Computed values

Hf3TaC2N2 (R-3m, rhombohedral) / PET-OMat-S (machine-learned potential) / cell volume per atom 11.8 A^3/atom
zirconium nitride (Zr4N3) (Cmmm, orthorhombic) / DFT (PBEsol) / cell volume per atom 13.5 A^3/atom
intermetallic TaCoIrAl5 (P1, triclinic) / MACE-MPA-0 (machine-learned potential) (remark: doubtful: it relaxed to a cell whose proportions differ from the given one's by over 8%) / enthalpy of formation -0.40 eV/atom
zirconium vanadium silicide (Zr2VSi2) (P4/mbm, tetragonal) / PET-OMAD-S (machine-learned potential) / minimum optical phonon frequency ω_min at the Γ point (imaginary modes negative) 86.74 cm⁻¹
C6H14Cl4CoSb2 (P2_1/c, monoclinic) / rVV10 / theoretical bandgap energy 1.21 eV
Hf2SSe3 (P3m1, trigonal), -3% equibiaxial strain in (0001), other strain components zero / hybrid DFT (HSE06) / theoretical lowest direct bandgap 1.874 eV; vs experiment: unstrained Hf2SSe3 (alloy, P-3m1): band gap = 1.35 eV (300 K, optical absorption edge)
calcium iron carbide (CaFe2C2) (I4/mmm, tetragonal), pressurized to 4 GPa / DFT (r2SCAN) / ΔV/V -2.902 %
hafnium zirconium cadmium carbide (HfZrCdC) (Amm2, orthorhombic), +2.25% shear deformation between [100] and [010] / vdW-DF-cx / density of states within about 0.2 eV of the Fermi energy 0.372 states/eV per atom